DFT results

MACE-MPA-0 (machine-learned potential) run on Ba2PbTi3O9 (space group Cmm2) (remark: without LO-TO splitting) finished: top zone-centre optical mode = 718 cm-1
PET-OMat-S (machine-learned potential) run on alpha-LiAlO2, (0001) in-plane biaxial strain of +1% (remark: without LO-TO splitting) finished: top zone-centre optical mode = 687 cm-1
PET-OMat-S (machine-learned potential) run on ordered Sn0.125Si0.875C (space group P3m1) (remark: without LO-TO splitting) finished: top zone-centre optical mode = 895 cm-1
DFT-PBEsol run on ordered In0.5Ga0.5P0.5As0.5 (space group P3m1), +1% equibiaxial strain in (11-20), other strain components zero (remark: without LO-TO splitting) finished: top zone-centre optical mode = 327 cm-1
DFT-PBE run on CsCl-type CsH, under +2.25% shear between [110] and [001] (remark: without LO-TO splitting) finished: top zone-centre optical mode = 312 cm-1
MACE-MPA-0 (machine-learned potential) run on LiNbO3-type MgSiO3 (remark: without LO-TO splitting) finished: top zone-centre optical mode = 823 cm-1; vs experimental value: MgSiO3 (R-3): highest zone-centre phonon = 802 cm⁻¹ (powder, 293 K, Raman spectroscopy)
EAM (force field) run on CoNiAl2 (space group P4/mmm), at 6 GPa (remark: without LO-TO splitting) finished: top zone-centre optical mode = 386 cm-1
PET-MAD-S 1.6+D3(BJ) (machine-learned potential) run on ordered Zr0.5Ti0.5O2 (space group Cmmm), uniaxially strained by +0.75% along [001] (remark: without LO-TO splitting) finished: top zone-centre optical mode = 800 cm-1; vs experimental value: unstrained Zr0.5Ti0.5O2 (alloy, Pbcn): highest zone-centre phonon = 799 cm⁻¹ (Raman spectroscopy)
SevenNet-l3i5+D3(BJ) (machine-learned potential) run on PbIn2ZrO6 (space group R32) (remark: without LO-TO splitting) finished: top zone-centre optical mode = 653 cm-1
DFT-PBEsol run on Pb2TiSnO6 (space group Amm2) (remark: without LO-TO splitting) finished: top zone-centre optical mode = 769 cm-1
SevenNet-0+D3(BJ) (machine-learned potential) run on BeCdZnTe3 (space group P3m1) (remark: without LO-TO splitting) finished: top zone-centre optical mode = 431 cm-1
DFT-PBEsol run on FeAs (space group P6_3/mmc), constrained to the FeSb lattice (remark: without LO-TO splitting) finished: top zone-centre optical mode = 192 cm-1
DFT-PBEsol run on anduoite (RuAs2), (001) in-plane biaxial strain of +2.4% (remark: without LO-TO splitting) finished: top zone-centre optical mode = 283 cm-1
MACE-MPA-0 (machine-learned potential) run on RbLi6BiO6 (space group R-3m) (remark: without LO-TO splitting) finished: top zone-centre optical mode = 563 cm-1
PET-OMat-S (machine-learned potential) run on Mn5FeSn2 (space group Amm2) (remark: without LO-TO splitting) finished: top zone-centre optical mode = 303 cm-1
SevenNet-0 (machine-learned potential) run on PbCd2SeTe2 (space group Imm2) (remark: without LO-TO splitting) finished: top zone-centre optical mode = 144 cm-1